DFT results

| Compound | Symmetry | experiment | Theory | Result |
|---|---|---|---|---|
| In₂Po₃ | Imm2 | - | r²SCAN+rVV10 | intensity reflection coefficient at 450 nm 37 %; intensity reflection coefficient at 550 nm 40 %; intensity reflection coefficient at 633 nm 40 %; intensity reflection coefficient at 650 nm 39 % |
| LaCuAg₂ | C2/c | - | r²SCAN | mean atomic volume 20.9 A^3/atom |
| Y₃ScCu₄ | P4/mmm | - | r²SCAN | real part of the dielectric function at 633 nm -2.8; imaginary part of the dielectric constant at a wavelength of 633 nm 6.2 |
| Tl2Tb2HfS6 | C2/m | - | r²SCAN+rVV10 | effective mass of electrons 0.85 m0 |
| Ni2Pd3O8 | C2/m | - | r²SCAN+U | number of electrons in occupied 3d states per Ni atom 8.2; barycentre of the filled part of the Ni 3d band referenced to the valence band edge Ev -3.27 eV; number of electrons in occupied 4d states per Pd atom 7.9; barycentre of the filled part of the Pd 4d band referenced to the valence band edge Ev -4.04 eV; number of electrons in occupied 2p states per O atom 4.9; barycentre of the filled part of the O 2p band referenced to the valence band edge Ev -3.63 eV |
| C₄H₄O₄ | P2₁/c | volume 9.78 Å³/atom (180 K, diffraction) | r²SCAN+rVV10 | mean atomic volume 9.0 A^3/atom |
| V2AlC | R3m | - | r²SCAN | Im ε_inter at ħω = 0.5 eV 34; Im ε_inter at ħω = 0.75 eV 26; Im ε_inter at ħω = 1 eV 23; Im ε_inter at ħω = 1.25 eV 19; Im ε_inter at ħω = 1.5 eV 19; Im ε_inter at ħω = 2 eV 18 |
| RbCr₅Te₈ | C2/m | - | r²SCAN+rVV10 | number of electrons in occupied 4p states per Rb atom 6.0; normalized first moment of the occupied Rb 4p projected density of states about EF -12.18 eV; number of electrons in occupied 3d states per Cr atom 4.9; normalized first moment of the occupied Cr 3d projected density of states about EF -2.38 eV; number of electrons in occupied 5s states per Te atom 1.8; normalized first moment of the occupied Te 5s projected density of states about EF -11.35 eV |
| Rh₅PtGa₄ | P4/mmm | - | r²SCAN | intensity reflection coefficient at 450 nm 51 %; intensity reflection coefficient at 550 nm 53 %; intensity reflection coefficient at 633 nm 55 %; intensity reflection coefficient at 650 nm 55 % |
| V₂FeCo₉ | P4/mmm | - | r²SCAN | μ_V -1.17 Bohr magnetons; μ_Fe 3.03 Bohr magnetons |
| Fr₄TlSbCl₁₂ | P4/mmm | - | r²SCAN+rVV10 | number of electrons in occupied 6s states per Tl atom 1.0; barycentre of the filled part of the Tl 6s band referenced to the valence band edge Ev -5.35 eV; number of electrons in occupied 6p states per Tl atom 1.4; number of electrons in occupied 5s states per Sb atom 1.3; barycentre of the filled part of the Sb 5s band referenced to the valence band edge Ev -11.14 eV; number of electrons in occupied 5p states per Sb atom 2.2 |
| TlSn5Br12 | C2/m | - | r²SCAN+rVV10 | DOS at EF with SOC 0.31 per eV per atom |